1. CuV3Hf2 [R-3m]: DFT-HSE06 (remark: doubtful: it includes the strain energy of another functional's geometry) E_f 0.04 eV atom⁻¹
2. PdPtZr2Si2 [Pmn21]: DFT-PBEsol average volume per atom 16.1 Å^3/atom
3. Pb3SnCl8 [Cm]: DFT-PBEsol harmonic mean of the directional hole effective masses 2.069 mₑ, G_VRH 8.98 GPa, Young's modulus (Voigt–Reuss–Hill average) 23.99 GPa, Γ-point frequency of the computational cell's topmost phonon branch 201.8 cm⁻¹, formation energy referenced to the P21/m phases of PbCl2 and SnCl2 1.181 meV per atom, Poisson's ratio ν_H in the Hill approximation 0.336
4. La4PAsSb2 [P2/m]: DFT-HSE06 E_f -1.64 eV atom⁻¹
5. NiSn [P63/mmc]: BEEF-vdW average volume per atom 17.9 Å^3/atom; vs lab value: volume 18.18 Å³/atom (diffraction)
6. LiS [P-1]: GLLB-SC calculated VBM–CBM gap 3.18 eV
7. ZrSe [P-6m2], on the lattice of ZrTe: HISS (remark: without LO-TO splitting) highest phonon wavenumber at q = 0 (without LO–TO splitting) 182 cm⁻¹
8. SnCrO2 [P63/mmc], +1.5% biaxial strain in the (11-20) plane: HISS DOS near E_F (about ±0.2 eV) 0.079 states/eV per atom, degree of spin polarisation around E_F -1.55 %, highest spin magnetic moment among all atomic sites 2.667 μ_B, E(ε) − E(0) 5.673 meV per atom, ⟨σ_∥⟩ (tension positive) 5.026 GPa
9. PdCu5Ir4 [P2/m]: LAK DOS near E_F (about ±0.4 eV) 0.648 states/eV per atom
10. CuZnBa2 [P4/mmm], on the lattice of Ba2AuCu: DFT-r2SCAN DOS near E_F (about ±0.2 eV) 1.084 states/eV per atom, unscreened plasma energy averaged over polarisation directions 4.689 eV, ħω_p,ab 4.648 eV, bare c-axis plasma frequency ω_p,c 4.771 eV, directionally averaged resistivity–mean free path product 11.28 10⁻¹⁶ Ω m², ρλ figure of merit for basal-plane transport 11.07 10⁻¹⁶ Ω m²
11. AlHg3La [I4mm], +0.5% biaxial strain in the (001) plane: DFT-r2SCAN unit-cell edge length a 4.655 Å, c-axis lattice parameter 11.19 Å, ρ_calc 10.51 g/cc, ⟨d_NN⟩ 2.779 Å, minimum first-shell distance around La 3.491 Å, longest La–neighbour distance in the first coordination sphere 3.731 Å
12. WMo3O12 [Cm], +1.2% biaxial strain in the (001) plane: DFT-PBEsol static ε_r 16.5